* TaNbC2 in P-6m2: DFT (PBE) density of states within about 0.2 eV of the Fermi energy 0.844 states/eV per atom, mean Fermi speed 3.439 10⁵ m/s
* Ca1 Cu5 in P6/mmm: DFT (r2SCAN) density of states within about 0.2 eV of the Fermi energy 0.408 states/eV per atom, ħω_p (directional average) 6.542 eV, in-plane Drude plasma frequency 5.535 eV, intraband plasma energy for polarisation parallel to the c axis 8.193 eV, directionally averaged resistivity–mean free path product 9.688 10⁻¹⁶ Ω m², ρ0λ within the basal plane 12.48 10⁻¹⁶ Ω m²
* Al1 Cu2 Ti1 in Fm-3m: DFT (r2SCAN) density of states within about 0.2 eV of the Fermi energy 0.406 states/eV per atom, mean Fermi speed 5.211 10⁵ m/s
* Ti2PtAl in P4/mmm: DFT (r2SCAN) density of states within about 0.2 eV of the Fermi energy 1.021 states/eV per atom, mean Fermi speed 3.377 10⁵ m/s
* δ-Al3Ni2 in P-3m1: WC density of states within about 0.2 eV of the Fermi energy 0.257 states/eV per atom
* A15 Nb3Sn, (001)-plane biaxial strain: +1.5%, cell clamped out of plane: DFT (LDA) density of states within about 0.2 eV of the Fermi energy 1.409 states/eV per atom
* V2AlC MAX phase in P63/mmc: DFT (PBEsol) density of states within about 0.2 eV of the Fermi energy 0.547 states/eV per atom
* HfAu2In in Fm-3m: DFT (r2SCAN) density of states within about 0.2 eV of the Fermi energy 0.291 states/eV per atom, mean Fermi speed 8.527 10⁵ m/s
* Al1 Rh1 Ta1 Ti1 in P4mm: DFT (r2SCAN) density of states within about 0.2 eV of the Fermi energy 0.624 states/eV per atom, mean Fermi speed 3.041 10⁵ m/s, Hill-averaged shear modulus GH 85.83 GPa, VRH-averaged elastic modulus E 220.1 GPa, elastic constant C11 342.1 GPa, elastic constant C12 78.37 GPa
* β-Sn, at p = 4.5 GPa: LDA+SOC density of states within about 0.2 eV of the Fermi energy 0.427 states/eV per atom, mean Fermi speed 13.11 10⁵ m/s
* L12 YPt3, (001)-plane biaxial strain: +2%, cell clamped out of plane: DFT (PBE) density of states within about 0.2 eV of the Fermi energy 0.761 states/eV per atom, mean Fermi speed 3.758 10⁵ m/s, E_strain 15.32 meV atom⁻¹, direction-averaged in-plane stress σip (positive for tension) 6.634 GPa
* Cu in Fm-3m, +2.25% biaxial strain in the (001) plane: DFT (PBEsol) density of states within about 0.2 eV of the Fermi energy 0.300 states/eV per atom, mean Fermi speed 10.83 10⁵ m/s, ħω_p (directional average) 9.018 eV, in-plane Drude plasma frequency 9.030 eV, intraband plasma energy for polarisation parallel to the c axis 8.994 eV, directionally averaged resistivity–mean free path product 6.578 10⁻¹⁶ Ω m² [experiment: unstrained Cu (Fm-3m): plasma energy = 9 eV (approximate, Drude plasma energy), plasma energy = 8.8 eV (Drude fit to optical data)]
* Mo1 N2 W1 in P-6m2: DFT (r2SCAN) density of states within about 0.2 eV of the Fermi energy 0.514 states/eV per atom, mean Fermi speed 6.353 10⁵ m/s, ħω_p (directional average) 7.684 eV, in-plane Drude plasma frequency 7.324 eV, intraband plasma energy for polarisation parallel to the c axis 8.358 eV, directionally averaged resistivity–mean free path product 5.622 10⁻¹⁶ Ω m²
* C1 Hf1 N1 Ti1 in P4/mmm, same cell size and shape as HfZrCN: DFT (PBEsol) density of states within about 0.2 eV of the Fermi energy 0.324 states/eV per atom, mean Fermi speed 6.223 10⁵ m/s, ħω_p (directional average) 5.435 eV, in-plane Drude plasma frequency 5.335 eV, intraband plasma energy for polarisation parallel to the c axis 5.629 eV, directionally averaged resistivity–mean free path product 11.03 10⁻¹⁶ Ω m²
* delta-NbH2, +2.4% uniaxial deformation along [001]: DFT (PBE) density of states within about 0.2 eV of the Fermi energy 0.334 states/eV per atom, mean Fermi speed 5.396 10⁵ m/s
* Ge1 Ir1 Ru1 Si1 in P4mm: DFT (LDA) density of states within about 0.2 eV of the Fermi energy 0.475 states/eV per atom, mean Fermi speed 4.987 10⁵ m/s
* WGeC2 in P3m1, on the lattice of WSiC2: DFT (PBEsol) density of states within about 0.2 eV of the Fermi energy 0.226 states/eV per atom, mean Fermi speed 5.460 10⁵ m/s, ħω_p (directional average) 4.094 eV, in-plane Drude plasma frequency 3.962 eV, intraband plasma energy for polarisation parallel to the c axis 4.346 eV, directionally averaged resistivity–mean free path product 17.68 10⁻¹⁶ Ω m²
* β-LiAl in Fd-3m: DFT (PBEsol) density of states within about 0.2 eV of the Fermi energy 0.180 states/eV per atom, mean Fermi speed 5.512 10⁵ m/s
* B2 CuSc: DFT (r2SCAN) density of states within about 0.2 eV of the Fermi energy 0.637 states/eV per atom, mean Fermi speed 5.425 10⁵ m/s, Hill-averaged shear modulus GH 42.95 GPa, VRH-averaged elastic modulus E 112.1 GPa, elastic constant C11 141.2 GPa, elastic constant C12 73.08 GPa
* S1 Sc1 in Fm-3m, same cell size and shape as ScSe: DFT (r2SCAN) density of states within about 0.2 eV of the Fermi energy 0.647 states/eV per atom, mean Fermi speed 6.262 10⁵ m/s, ħω_p (directional average) 5.863 eV, directionally averaged resistivity–mean free path product 9.499 10⁻¹⁶ Ω m²
* Ge1 Ti1 Zr1 in R3m: DFT (LDA) density of states within about 0.2 eV of the Fermi energy 0.490 states/eV per atom, mean Fermi speed 2.199 10⁵ m/s
* Cd2 Si2 Sr1 in I4/mmm: optB88-vdW density of states within about 0.2 eV of the Fermi energy 0.284 states/eV per atom
* W3Ni in Pm-3m: TPSS density of states within about 0.2 eV of the Fermi energy 0.776 states/eV per atom, mean Fermi speed 5.344 10⁵ m/s
* A15 V3Si in Pm-3n: DFT (PBEsol) density of states within about 0.2 eV of the Fermi energy 1.489 states/eV per atom, elastic constant C11 247.2 GPa, elastic constant C12 189.6 GPa, elastic constant C44 54.07 GPa [experiment: C11 = 287.3 GPa (A15, single crystal, 298 K), C12 = 151 GPa (single crystal, 77 K, ultrasonic), C44 = 80.99 GPa (A15, single crystal, 298 K)]
* Al1 Ba1 Ga1 in P-6m2: DFT (PBE) density of states within about 0.2 eV of the Fermi energy 0.674 states/eV per atom, mean Fermi speed 3.052 10⁵ m/s, Hill-averaged shear modulus GH 24.41 GPa, VRH-averaged elastic modulus E 59.78 GPa, elastic constant C11 77.92 GPa, elastic constant C12 27.32 GPa
* NiAgAl in I4mm: DFT (PBEsol) density of states within about 0.2 eV of the Fermi energy 0.388 states/eV per atom, mean Fermi speed 7.275 10⁵ m/s, Hill-averaged shear modulus GH 47.70 GPa, VRH-averaged elastic modulus E 128.7 GPa, elastic constant C11 169.3 GPa, elastic constant C12 142.1 GPa
* fcc Pt: DFT (r2SCAN) density of states within about 0.2 eV of the Fermi energy 1.738 states/eV per atom, mean Fermi speed 4.390 10⁵ m/s, ħω_p (directional average) 8.883 eV, directionally averaged resistivity–mean free path product 3.592 10⁻¹⁶ Ω m² [experiment: plasma energy = 5.15 eV (fcc, optical)]
* Cu1 In2 in P-3m1: DFT (PBEsol) density of states within about 0.2 eV of the Fermi energy 0.346 states/eV per atom, Hill-averaged shear modulus GH 16.49 GPa, VRH-averaged elastic modulus E 45.48 GPa, elastic constant C11 70.79 GPa, elastic constant C12 52.36 GPa, elastic constant C13 51.89 GPa
* La1 Rh1 Si3 in I4mm: DFT (PBEsol) density of states within about 0.2 eV of the Fermi energy 0.354 states/eV per atom, ħω_p (directional average) 4.105 eV, in-plane Drude plasma frequency 4.272 eV, intraband plasma energy for polarisation parallel to the c axis 3.751 eV, directionally averaged resistivity–mean free path product 17.06 10⁻¹⁶ Ω m², ρ0λ within the basal plane 15.99 10⁻¹⁶ Ω m²
* B2 RuAl, (111)-plane biaxial strain: -2.25%, cell clamped out of plane: DFT (PBE) density of states within about 0.2 eV of the Fermi energy 0.761 states/eV per atom, mean Fermi speed 5.733 10⁵ m/s, ħω_p (directional average) 8.034 eV, in-plane Drude plasma frequency 8.091 eV, intraband plasma energy for polarisation parallel to the c axis 7.919 eV, directionally averaged resistivity–mean free path product 5.417 10⁻¹⁶ Ω m²
* Ru2 Ti3 in I4/mmm: DFT (PBEsol) density of states within about 0.2 eV of the Fermi energy 0.493 states/eV per atom, Hill-averaged shear modulus GH 103.3 GPa, VRH-averaged elastic modulus E 264.5 GPa, elastic constant C11 397.3 GPa, elastic constant C12 99.83 GPa, elastic constant C13 118.2 GPa
* Ti2CS in P63/mmc, at 10 GPa: DFT (PBEsol) density of states within about 0.2 eV of the Fermi energy 0.228 states/eV per atom